SrZnAsF [P4/nmm] by DFT (r2SCAN) → bulk modulus B0 60 GPa
Nb4CrSi3 [I4/mcm] by DFT (r2SCAN) → bulk modulus B0 187 GPa
pyrite-type CdS2 [Pa-3] by DFT (r2SCAN) → bulk modulus B0 67 GPa
CdGa2Se4 [I4/m] by r2SCAN+rVV10 → bulk modulus B0 27 GPa [experiment: CdGa2Se4 (defect chalcopyrite, I-4): bulk modulus = 42 GPa (high-pressure X-ray diffraction)]
Ti₂Ag [I4/mmm] by DFT (r2SCAN) → bulk modulus B0 121 GPa
Na2In2GeSe6 [Cc] by r2SCAN+rVV10 → bulk modulus B0 22 GPa
Hf₂V₂C₃ [C2/m] by DFT (r2SCAN) → bulk modulus B0 215 GPa
Zn₃TeO₆ [C2/c] by DFT (r2SCAN) → bulk modulus B0 137 GPa